[SevenNet-l3i5 (machine-learned potential)] K2TaNbO6 [Fm-3m]: atomic volume = 13 Å³/atom
[optB88-vdW] rhombohedral GeSi7 [R3, no. 146]: electronic density of states near the Fermi level (within about 0.2 eV) = 0.094 states/eV per atom
[SevenNet-l3i5 (machine-learned potential)] trigonal barium magnesium niobate (Ba3MgNb2O9) [P-3m1, no. 164], [0001] axis strained uniaxially by -2.4%: atomic volume = 14 Å³/atom [measured: unstrained Ba3MgNb2O9 (P-3m1): volume 13.65 Å³/atom (diffraction)]
[PBE+D3(BJ)] hexagonal Al2AsP [P-6m2, no. 187] (remark: doubtful): electronic density of states near the Fermi level (within about 0.2 eV) = 0.074 states/eV per atom
[GGA-PBE] WCrO6 [Fm-3m], on the lattice of WMoO6: mean nearest-neighbour distance = 1.883 Å, average distance from the Cr site to its 6 nearest neighbors = 1.873 Å
[vdW-DF-cx] GaAlSb2 [Cm], +2.25% shear strain between [100] and [010]: directionally averaged hole effective mass (harmonic mean) = 0.076 m₀
[GGA-PBEsol] ScSbSeTe2, sheet: computed band-gap energy = 0.8 eV
[GGA-PBE] monoclinic W2MoGe3Si3 [Cm, no. 8], biaxial ε∥ = -0.75%, (001) plane: electronic density of states near the Fermi level (within about 0.2 eV) = 0.152 states/eV per atom, E_strained − E_unstrained = 2.464 meV per atom, mean in-plane stress (negative in compression) = -3.510 GPa
[GGA-PBE] Nb2CO [R-3m], +2% uniaxial strain along [1-100]: electronic density of states near the Fermi level (within about 0.2 eV) = 0.302 states/eV per atom, ⟨vF⟩ = 7.123 10⁵ m/s
[r2SCAN+D3(BJ)-ATM] B6N5P [Cm], +1% biaxial strain in the (010) plane: directionally averaged hole effective mass (harmonic mean) = 0.316 m₀, E_strained − E_unstrained = 3.537 meV per atom, mean in-plane stress (negative in compression) = 8.189 GPa
[PET-MAD-S 1.6 (machine-learned potential)] monoclinic In3GaP2As2 [Cm, no. 8], biaxial ε∥ = +2%, (001) plane: atomic volume = 26 Å³/atom
[PET-OMAD-S (machine-learned potential)] hexagonal TiSiC2 [P6_3mc, no. 186]: B0 = 181 GPa
[SevenNet-l3i5 (machine-learned potential)] monoclinic SnGeSiN4 [Pm, no. 6], biaxial ε∥ = -0.5%, (100) plane: atomic volume = 13 Å³/atom
[GGA-PBEsol] MoReS4, sheet: electronic density of states near the Fermi level (within about 0.2 eV) = 0.502 states/eV per atom
[GGA-PBEsol] trigonal MgHg2S2Se [P3m1, no. 156]: mass per unit volume = 6.136 g/cc, mean nearest-neighbour distance = 2.532 Å, a = 4.176 Å, lattice constant c = 10.19 Å, average distance from the Hg site to its 4 nearest neighbors = 2.579 Å
[GGA-PBE] Bi3AsSe6, sheet, uniaxial Δa/a0 = +4.8% at fixed transverse dimensions, with a the shortest lattice vector (remark: doubtful): VBM depth below vacuum = 5.9 eV
[PET-OMat-S (machine-learned potential)] MnP-type nickel monosilicide [Pnma, no. 62], +3% (001) biaxial strain, out-of-plane dimension fixed (remark: without LO-TO splitting): maximum zone-center phonon frequency (no LO-TO splitting) = 372 cm-1 [measured: NiSi (Pnma): highest zone-centre phonon 398 cm⁻¹ (film, Raman scattering at room temperature)]
[GGA-PBE] A15 Zr3Sn (remark: without LO-TO splitting): maximum zone-center phonon frequency (no LO-TO splitting) = 238 cm-1
[RPBE] Re2CoSi [F-43m], on the lattice of Mn2CoSi: magnetic moment = 0.4 Bohr magnetons per atom
[r2SCAN+D3(BJ)] HgGaSeTe [P-6m2] (remark: doubtful: it includes the strain energy of another functional's geometry): E_f = -0.2 eV atom⁻¹
[GGA-PBEsol] rhombohedral GeSi3 [R3m, no. 160]: atomic volume = 21 Å³/atom
[PBE+U] CaV4Ag3O12 [Im-3]: E_f = -1.9 eV atom⁻¹
[PET-MAD-S 1.6 (machine-learned potential)] PbCaTi2O6 [R3m]: atomic volume = 12 Å³/atom
[PET-OMat-S (machine-learned potential)] tetragonal Co2NiSi6 [I4/mmm, no. 139], biaxial ε∥ = -2%, (001) plane: atomic volume = 13 Å³/atom